{"formula": "CdH2O2", "sg": "P-3m1", "xc": "PET-MAD-S 1.6+D3(BJ) (machine-learned potential)", "mean atomic volume [Å^3/atom]": 10, "observed": "CdH2O2 (Cm): volume = 9.85 Å³/atom (diffraction)"}
{"formula": "β-lithium antimonide", "xc": "PBEsol", "mean atomic volume [Å^3/atom]": 17, "observed": "volume = 17.75 Å³/atom (diffraction)"}
{"formula": "NaCl-type calcium selenide", "case": "under biaxial strain of -1% in the (001) plane", "xc": "PBEsol", "mean atomic volume [Å^3/atom]": 25}
{"formula": "clausthalite (lead selenide)", "case": "under biaxial strain of +2.25% in the (001) plane", "xc": "PET-OMAD-S (machine-learned potential)", "mean atomic volume [Å^3/atom]": 30, "observed": "unstrained PbSe (Fm-3m): volume = 28.45 Å³/atom (120 K, diffraction)"}
{"formula": "TaNb2", "sg": "I4/mmm, No. 139", "xc": "r2SCAN", "mean atomic volume [Å^3/atom]": 18}
{"formula": "niobium arsenide", "sg": "P63/mmc, No. 194", "xc": "PBE", "mean atomic volume [Å^3/atom]": 18, "observed": "NbAs (I41md): volume = 17.39 Å³/atom (diffraction)"}
{"formula": "hcp Mg", "sg": "P63/mmc", "case": "+1.5% biaxial strain in the (10-10) plane", "xc": "EAM (force field)", "mean atomic volume [Å^3/atom]": 23, "observed": "unstrained Mg (P63/mmc): volume = 23.79 Å³/atom (diffraction)"}
{"formula": "molybdenum", "sg": "Im-3m, No. 229", "case": "+1% strain applied along the [111] axis", "xc": "spline MEAM (force field)", "mean atomic volume [Å^3/atom]": 16, "observed": "unstrained Mo (Im-3m): volume = 15.59 Å³/atom (diffraction)"}
{"formula": "δ-TiH2", "sg": "Fm-3m", "case": "at 2 GPa", "xc": "PBE", "mean atomic volume [Å^3/atom]": 7, "observed": "TiH2 (Fm-3m) at ambient pressure: volume = 7.42 Å³/atom (diffraction)"}
{"formula": "NaNCO", "sg": "R3m, No. 160", "case": "under biaxial strain of +1.5% in the (0001) plane", "xc": "r2SCAN", "mean atomic volume [Å^3/atom]": 14, "observed": "unstrained NaNCO (R3m): volume = 13.93 Å³/atom (diffraction)"}
{"formula": "NaCl-type rubidium hydride", "xc": "r2SCAN", "mean atomic volume [Å^3/atom]": 27, "observed": "volume = 27.35 Å³/atom (298 K, diffraction)"}
{"formula": "c-boron phosphide", "xc": "WC", "mean atomic volume [Å^3/atom]": 12, "observed": "volume = 11.68 Å³/atom (diffraction)"}
{"formula": "Y2AsP", "sg": "P4/mmm", "xc": "SCAN", "mean atomic volume [Å^3/atom]": 24}
{"formula": "GaCuS2", "sg": "P3m1, No. 156", "xc": "PET-OMAD-S (machine-learned potential)", "mean atomic volume [Å^3/atom]": 17, "observed": "GaCuS2 (I-42d): volume = 18.75 Å³/atom (diffraction)"}
{"formula": "titanium orthosilicate", "sg": "Cmmm, No. 65", "xc": "rigid-ion Morse (force field)", "mean atomic volume [Å^3/atom]": 9}
{"formula": "PbTiS3", "sg": "P4mm, No. 99", "xc": "LAK", "mean atomic volume [Å^3/atom]": 26}